DFT results

formula, space group, case, theory, remark, result, expt.
tetragonal thallium monoselenide, "I4/mcm, #140", -, r2SCAN meta-GGA, without LO-TO splitting, top zone-centre optical mode 194 1/cm, -
NaRuS2, P-3m1, -, DFT (PBEsol), -, atomic volume 17 Å³/atom, -
Ba2SrAlO, P4/mmm, -, r2SCAN meta-GGA, -, atomic volume 31 Å³/atom, -
C₄H₁₄Br₂CoN₂O₆, "P2₁/c, #14", -, PET-OMat-S (machine-learned potential), without LO-TO splitting, top zone-centre optical mode 3529 1/cm, -
Na2Li2SrP2, R-3m, -, DFT (PBEsol), -, atomic volume 20 Å³/atom, -
Ni₂CoW, "I4/mmm, #139", -, PET-OMat-S (machine-learned potential), -, formation energy from the elements -0.1 eV per atom, -
YSi2, C2/m, -, PET-MAD-S 1.6 (machine-learned potential), -, Debye temperature derived from elastic moduli 396.9 K, -
CuAgIr₄, "Amm2, #38", "ε = +2.4% along [010], all other strain components zero", r2SCAN meta-GGA, -, avg. NN distance r_NN 2.639 Å; shortest center-to-vertex distance in the Ag coordination polyhedron 2.702 Å; distance from silver to the furthest atom in its first coordination sphere 2.836 Å, -
ZnRh₄Zr₂Y, "R3̄m, #166", -, TM, -, density of states within about 0.2 eV of the Fermi energy 0.710 states/eV per atom, -
AgYSe₂, "P4̄2₁m, #113", -, r2SCAN meta-GGA, -, bulk modulus 59 GPa, -
Y₂C₃N₆, "R3̄c, #167", -, DD-r2SCANH, -, calculated band gap 6.4 eV, -
TiMn2, Fd-3m, spins up-up-down-down, WC, -, total magnetic moment per atom 0.0 Bohr magnetons per atom, -
Fe5Pt3, P4/mmm, -, r2SCAN meta-GGA, -, total magnetic moment per atom 2.0 Bohr magnetons per atom, -
2H-AgGaO2, P63/mmc, -, r2SCAN meta-GGA, -, atomic volume 12 Å³/atom, "AgGaO2 (Pna21): volume 13.59 Å³/atom (293 K, diffraction)"
Sn₅MgO₆, "P4mm, #99", "under biaxial strain of +2% in the (001) plane, other dimensions fixed", rev-vdW-DF2, -, harmonic mean of the directional hole effective masses 1.484 m_0; energy relative to the unstrained structure 6.930 meV/atom; average in-plane stress (tensile positive) 3.248 GPa, -
Al₃InBSb₅, "R3m, #160", -, r2SCAN+rVV10, -, reflectance R at λ = 589 nm 37.65 %; real refractive index (589 nm) 4.092; Im(ñ) at 589 nm 0.566; real refractive index (193 nm) 0.838; Im(ñ) at 193 nm 2.336, -
tetragonal cesium superoxide, -, "under biaxial strain of +2.4% in the (001) plane, other dimensions fixed", DFT (PBEsol), -, wavenumber of the lowest-lying optical phonon at the Brillouin zone centre (negative if imaginary) 106.3 1/cm, -
TaNb2Co8Al, R3m, -, MACE-MPA-0 (machine-learned potential), -, C44 64.70 GPa; Poisson's ratio ν_H in the Hill approximation 0.356; v_L (polycrystal) 5.732 km s⁻¹; isotropic aggregate V_S 2.712 km s⁻¹; Debye temperature derived from elastic moduli 391.5 K, -
L10 iron platinum, -, at 2 gigapascals, WC, -, total magnetic moment per atom 1.6 Bohr magnetons per atom, FePt (P4/mmm) at ambient pressure: net moment 1.7 μB/atom
Bi₂InGa, "Ama2, #40", -, PET-OMAD-S (machine-learned potential), -, atomic volume 35 Å³/atom, -
Sc2CoRh3Sn2, Fmmm, +3% uniaxial strain along [100], optB88-vdW, -, density of states within about 0.2 eV of the Fermi energy 0.535 states/eV per atom, -
C4H5BrN2O, P-1, -, TASK, -, harmonic mean of the directional hole effective masses 3.429 m_0, -
Zn₄CdMgO₆, "P3, #143", +3% isotropic strain within the (0001) plane, HSE06 hybrid DFT, -, atomic volume 13 Å³/atom, -
MgZn6Te7, R3m, "+2.25% biaxial strain in the (11-20) plane, other dimensions held", DFT (PBEsol), -, calculated direct band gap 0.980 eV, -